We ran HSE06 on Pb3GeO4 [I4mm, no. 107] and found that its atomic volume is 19.9 Å^3/atom.

We ran rev-vdW-DF2 on YPtGe [P63mc, no. 186] and found that its formation energy from the elements is -1.07 eV per atom.

We ran PET-OMat-S (machine-learned potential) on Ta2NiAl3 [R-3m, no. 166] and found that its formation energy from the elements is -0.46 eV per atom.

We ran LDA on NaAlSeS [C2, no. 5] (remark: doubtful: it relaxed to a cell whose proportions differ from the given one's by over 8%) and found that its direction-averaged hole mass mh (harmonic mean) is 0.586 m₀, its Hill shear modulus is 14.80 GPa, its isotropic Young's modulus in the Voigt–Reuss–Hill (VRH) scheme is 37.50 GPa, its frequency of the highest optical mode at Γ in the computed cell is 476.4 cm⁻¹, its ΔH_mix relative to NaAlSe2 (C2/c) and NaAlS2 (C2/c) is 6.434 meV per atom and its Poisson's ratio (Voigt–Reuss–Hill average) is 0.267.

We ran HSE06 on Zr2AgAl3 [R-3m, no. 166] (remark: without LO-TO splitting) and found that its highest Γ-point phonon frequency is 455 cm⁻¹.

We ran HSEsol on galena (PbS) [Fm-3m] and found that its atomic volume is 25.7 Å^3/atom. Measurements on it find a volume of 25.91 Å³/atom (150 K, diffraction).

We ran TASK on RbLiMgS2 [I-4m2] and found that its electron band mass is 0.47 m₀.

We ran r2SCAN+D3(BJ)-ATM+SOC on Cu2CaGeTe4 [I-42m, no. 121] and found that its calculated minimum direct band gap is 0.859 eV.

We ran r2SCAN on PtAlSi [P4/nmm, no. 129] (fixed PtGaSi cell) and found that its mean nearest-neighbour distance is 2.511 angstrom and its average nearest-neighbor distance at the 10-coordinate Al site is 2.791 angstrom.

We ran PBEsol on ZrGaAl [P4/nmm, no. 129] and found that its intrinsic resistivity at 300 K is 24.8 μΩ cm.

We ran HSE06 on Nb4CuSn [I422, no. 97] and found that its softest optical mode frequency at q = 0 (negative if unstable) is 88.23 cm⁻¹.

When GaBAs2 [P-4m2, no. 115] (pressurized to 3 GPa) is calculated with PET-OMAD-S+D3(BJ) (machine-learned potential), the atomic volume is 16.8 Å^3/atom.

We ran r2SCAN on Ba4SeTe3 [Cmmm, no. 65] (under biaxial strain of +1.6% in the (001) plane, other dimensions fixed) (remark: without LO-TO splitting) and found that its highest Γ-point phonon frequency is 117 cm⁻¹.

We ran BEEF-vdW on ScBrI2 [C2/m, no. 12] (remark: without LO-TO splitting) and found that its highest Γ-point phonon frequency is 242 cm⁻¹.

When Ba2PtAu [Amm2, no. 38] (pressurized to 1.5 GPa) is calculated with SevenNet-l3i5 (machine-learned potential), the softest optical mode frequency at q = 0 (negative if unstable) is 43.69 cm⁻¹.

We ran HSE06 on ScRhAu2 [P4/mmm] (+3% uniaxial strain along [110]) and found that its softest optical mode frequency at q = 0 (negative if unstable) is 95.71 cm⁻¹.

When Ir7Ga [Fm-3m, no. 225] is calculated with HSE06, the electronic density of states near the Fermi level (within about 0.2 eV) is 0.502 states/eV per atom.

We ran PBEsol on CaY2Zn2Au [I4mm, no. 107] and found that its calculated electronic band gap is 0.00 eV.

We ran PBEsol on IrPtSn4 [P4/mmm, no. 123] (under biaxial strain of +1.6% in the (001) plane) (remark: doubtful) and found that its strain energy per atom is 6.122 meV per atom.

When AgNCO [Cmcm, no. 63] (under biaxial strain of +0.8% in the (010) plane) is calculated with LDA (remark: doubtful: it relaxed to a cell whose proportions differ from the given one's by over 8%), the atomic volume is 14.3 Å^3/atom.

When MgZnO2 [P-3m1] (+1% uniaxial strain along [0001], other dimensions held) is calculated with PBEsol, the calculated minimum direct band gap is 1.805 eV. Measurements on MgZnO2 (alloy, P63mc) find a band gap of 4.5 eV (film).

When MoGe [Pm-3m, no. 221] (fixed MoSi cell) is calculated with HSE06, the calculated electronic band gap is 0.00 eV.

We ran PBEsol+DMFT on MgNiO2 [P4/mmm, no. 123] and found that its calculated electronic band gap is 4.58 eV.

When ScLiSTe [R-3m] is calculated with r2SCAN, the electron band mass is 2.00 m₀.